First-principles data

BaSb2 (I41/amd)
functional: rev-vdW-DF2
theoretical band gap: 0.00 eV

ordered Ge0.75Si0.25 (Pmmn), neutral Ge vacancy defect (Vac_Ge) (next to 3 Ge and 1 Si), Si-rich environment, 32 atoms per supercell
functional: hybrid DFT (HSE06)
remark: doubtful: it includes the strain energy of another functional's geometry
E_form: 3.71 eV

NiRuSc2 (Fm-3m), (110) slab, d_slab = 8.9 Å
functional: hybrid DFT (HSE06)
E_vac − E_F: 3.89 eV

Ag2SnGeBr6 (R3)
functional: GW (G0W0@PBE)
theoretical largest energy gap near the Fermi level: 3.681 eV
theoretical electronic gap between occupied and empty levels: 3.681 eV

SnIn3 (I4/mmm), (100) slab, d_slab = 4.7 Å
functional: hybrid DFT (HSE06)
theoretical band gap: 0.00 eV

TiNb3Co8Al4 (Pm-3m)
functional: MACE-MPA-0 (machine-learned potential)
v_t (polycrystal): 3.158 km s⁻¹
Debye temperature Θ_D from the average sound velocity: 451.0 K

Sc2GaAlN4 (C2/m)
functional: DFT (LDA)
remark: doubtful
m_e*: 0.44 m₀

Ni2SnSb (Pmmn), (001) surface, 13.5 Å film
functional: HISS+SOC
remark: doubtful: it includes the strain energy of another functional's geometry
surface energy σ: 1.24 J m⁻²

TiHf4NbC6 (P3m1), neutral Nb-on-Ti antisite, 48-atom cell, from the pure elements
functional: hybrid DFT (HSE06)
remark: doubtful: it includes the strain energy of another functional's geometry
E_form: 0.12 eV

Bi5Ca8S (I-4), In-for-Bi substitution (In_Bi) (site 1 of 2), 1 out of 10
functional: DFT (r2SCAN)
lattice parameter along the a axis: 9.479 Å
unit cell dimension c: 9.713 Å
mean dopant–neighbour distance over the 8 closest atoms: 3.422 Å
lattice volume change on a per-atom basis: 0.914 %

Al5FeHf (P4/mmm), Co-for-Fe substitution (Co_Fe), 1 out of 4
functional: hybrid DFT (HSE06)
average DOS within approximately ±0.4 eV of the Fermi level: 0.277 states/eV per atom

Fe6Pt2PdNi (P4mm)
functional: BLYP
average DOS within approximately ±0.4 eV of the Fermi level: 0.960 states/eV per atom
spin polarisation in the vicinity of the Fermi level: -53.41 %
highest spin moment of any atom: 2.968 μB

ordered V2Ge0.5Si0.5N (P-6m2), (11-20) slab, d_slab = 5.9 Å
functional: hybrid DFT (HSE06)
remark: doubtful: it includes the strain energy of another functional's geometry
surface energy σ: 1.98 J m⁻²

IrMnSrP2 (I-4m2), (100) slab, d_slab = 7.9 Å
functional: PBEsol+DMFT
largest persistent d-electron local moment in the paramagnet: 2.797 μB
instantaneous d-shell moment (maximum over sites): 3.073 μB

TaMoTiC3 (C2/m), (010) slab, d_slab = 13.9 Å
functional: DFT (PBEsol)
E_vac − E_F: 4.24 eV

InRhZrMg (F-43m), (110) slab, d_slab = 9.3 Å
functional: DFT (PBEsol)
surface energy σ: 1.54 J m⁻²

TaAlCo2Cu2 (Imm2)
functional: EAM (force field)
remark: doubtful: the cell and its end members may not have kept one structure
mixing energy relative to TaAlCo4 and TaAlCu4 in the F-43m structure: 8.875 meV per atom

Al4InP2Sb3 (Imm2)
functional: SCAN+rVV10
direction-averaged hole mass m_h (harmonic mean): 0.222 m₀

ordered In0.875Ga0.125Te0.5Se0.5 (Pm)
functional: rVV10
compression modulus: 26 GPa

Ag5Ni4 (I4/mmm)
functional: hybrid DFT (HSE06)
remark: doubtful: it includes the strain energy of another functional's geometry
formation energy per atom: 0.19 eV per atom

TiZrHfS6, free-standing 2D crystal
functional: DFT (LDA)
IP: 6.40 eV

NbZrTe4 (C2/m)
functional: HSEsol
theoretical band gap: 0.00 eV

HfTiMoNi (P4mm), (110) surface, 6.7 Å film
functional: hybrid DFT (HSE06)
E_vac − E_F: 4.17 eV

Ba2SiO2S2 (P21/m)
functional: MS-PBEl
direction-averaged hole mass m_h (harmonic mean): 1.338 m₀

ilmenite-type MgGeO3 (R-3)
functional: rSCAN
theoretical largest energy gap near the Fermi level: 4.792 eV
theoretical electronic gap between occupied and empty levels: 4.792 eV
experiment: MgGeO3 (Pbca): optical gap = 5.68 eV (polycrystal, 295 K, diffuse reflectance)

B20 AlPd, Co-for-Pd substitution (Co_Pd), 1 out of 16
functional: DFT (r2SCAN)
energy of substitution: 1.51 eV

ordered Sn0.8Ge0.2S0.9Se0.1 (P1), neutral Ge on the S site (Ge_S) (site 7 of 9), 40-atom cell, chemical potentials of the pure elements
functional: DFT (r2SCAN)
remark: doubtful: it includes the strain energy of another functional's geometry
E_form: 1.70 eV

MgCdZn4S6 (P3m1)
functional: DD-r2SCANH
theoretical largest energy gap near the Fermi level: 3.438 eV
theoretical electronic gap between occupied and empty levels: 3.438 eV

GaMn4C2As (P-6m2), (11-20) slab, d_slab = 4.4 Å
functional: PBEsol+DMFT
largest persistent d-electron local moment in the paramagnet: 2.451 μB
instantaneous d-shell moment (maximum over sites): 2.919 μB

lautite (CuAsS), Pb-for-As substitution (Pb_As), 1 out of 16
functional: r2SCAN+SOC
remark: doubtful: it includes the strain energy of another functional's geometry
energy of substitution: 0.18 eV

NiCu3Co2W2 (Fmmm)
functional: DFT (PBEsol)
compression modulus: 242 GPa

Al8Mn5 (R3m)
functional: DFT (LDA)
remark: doubtful: the smearing may have much effect on the result
highest spin moment of any atom: 0.007 μB